crystal, space group, case, observed, theory, remark, ω_max(Γ) [cm^-1]
cubic Ti2MgO4, -, "+2% uniaxial strain along [001], other dimensions held", -, GFN1-xTB (tight binding), without LO-TO splitting, 532
niobium diarsenide (NbAs2), C2/m, +3% biaxial strain in the (100) plane, "unstrained NbAs2 (monoclinic, C2/m): highest zone-centre phonon = 300 cm⁻¹ (single crystal, 10 K, polarized Raman scattering)", N12, without LO-TO splitting, 292
CuAu-ordered copper aluminum selenide, -, +0.8% uniaxial strain along [110], -, PET-MAD-S 1.6+D3(BJ) (machine-learned potential), without LO-TO splitting, 388
V2ScLuO8, I-4m2, -, -, PBEsol, without LO-TO splitting, 924
Sn3Si, Pmma, -, -, HSE06, without LO-TO splitting, 332
CuPtCo, Imm2, -, -, HSE06, without LO-TO splitting, 225
CO2, C2, -1% biaxial strain in the (001) plane, "CO2 (alpha-CO2 (cubic), Pa-3): highest zone-centre phonon = 2344 cm⁻¹ (film, 65 K, infrared transmission spectroscopy)", r²SCAN, without LO-TO splitting, 1330
RbKPdBr4, Pmmm, at 1.5 GPa, -, r²SCAN, without LO-TO splitting, 251
AlIn3P2As2, Cmm2, -, -, r²SCAN, without LO-TO splitting, 385
B1 tantalum(IV) carbide, -, +1.5% uniaxial strain along [111], -, r²SCAN, without LO-TO splitting, 536
La2AuAg3, Pmm2, at 3 GPa, -, PBEsol, without LO-TO splitting, 172
Au2MgZn, P4/mmm, on the lattice of Au2AgZn, -, MACE-MPA-0 (machine-learned potential), without LO-TO splitting, 220
Hf4GaPbAs6, I-42m, -, -, r²SCAN, without LO-TO splitting, 251
Se4O9, R-3, -3% biaxial strain in the (0001) plane, -, r²SCAN+D3(BJ), without LO-TO splitting, 802
AlPt6Ta, P4/mmm, -, -, MACE-MPA-0 (machine-learned potential), without LO-TO splitting, 227
AgSr4As, P2/m, on the lattice of Ba4AgAs, -, rVV10, without LO-TO splitting, 127
ZrHf3S8, P2/m, -, -, PBEsol, without LO-TO splitting, 412
Zn2MgGe3As6, C2, on the lattice of Zn2CdGe3As6, -, PBEsol, without LO-TO splitting, 323
SnCa2S3, P-3m1, -, -, PBEsol, without LO-TO splitting, 297
MgCd2STe2, I-4m2, -, -, PBEsol, without LO-TO splitting, 285
SnSc2P, R-3m, -, -, PBEsol, without LO-TO splitting, 370
VHf2Si2Ge, Cmmm, -, -, r²SCAN, without LO-TO splitting, 356
Hg3BeS4, I-42m, "+1% biaxial strain in the (001) plane, other dimensions held", -, HSE06, without LO-TO splitting, 474
ZnHg2Cd2Se5, R3m, "+2.4% biaxial strain in the (10-10) plane, other dimensions held", -, r²SCAN, without LO-TO splitting, 204